Simulation summary

Formula	Symmetry	System	measured	Theory	Ionization potential [eV]
rock-salt MgSe	Fm-3m	(100) surface, ending in MgSe over MgSe, from the bulk band edges	-	HSE	5.7
Ni3Sb4O6F6	I-43m	(100) surface, ending in half a plane of O2F2 over 2 Sb, from the bulk band edges	-	r2SCAN+U	7.2
BaZn₂P₂	I4/mmm	(101) slab, terminated by P over Zn, from the bulk band edges	BaZn2P2 (I4/mmm): ionisation energy = 4.9 eV (powder, photoelectron yield spectroscopy)	r²SCAN	4.6
Ca4BiPO	I4mm	(100) surface, ending in Ca4BiPO over Ca4BiPO, from the bulk band edges	-	r²SCAN	3.7
HgCd₂O₃	R3̄m	(011̄2) slab, terminated by Cd over O, from the bulk band edges	-	r²SCAN	4.9
C₂H₇N₄NaO₂	Pnma	(010) slab, terminated by 2 H over O and H, from the bulk band edges	-	HSE	6.4
tellurite (TeO₂)	-	(001) slab, terminated by O over Te, from the bulk band edges	-	HSE	6.4
LiNO3	R-3c	(10-11) surface, ending in half a plane of LiO2 over NO, from the bulk band edges	-	r²SCAN	7.4
Lu₃AlO₆	R3̄	(101̄1) slab, terminated by a half layer of Lu over O, from the bulk band edges	-	HSE	6.1
C₄H₁₄F₂N₂O₁₀P₂U₂	P1̄	(102̄) slab, terminated by OF over 2 H, from the bulk band edges	-	HSE	8.0
orthorhombic LaYO₃	-	(001) slab, terminated by 2 O over O, from the bulk band edges	-	r²SCAN	5.5
K₃BP₂	C2/c	(110) slab, terminated by KP over K, from the bulk band edges	-	HSE	3.3
CdI2-type GeI₂	-	(101̄1) slab, terminated by I over Ge, from the bulk band edges	-	r2SCAN+rVV10	6.0
Sr₂ZnSbN	P2₁/m	(100) slab, terminated by N over 2 Sr, from the bulk band edges	-	HSE	2.4
CsCuS₄	P2₁2₁2₁	(010) slab, terminated by S over CuS, from the bulk band edges	-	HSE	5.5
RbSbBrF3	P-1	(010) surface, ending in F over Rb, from the bulk band edges	-	r²SCAN	6.5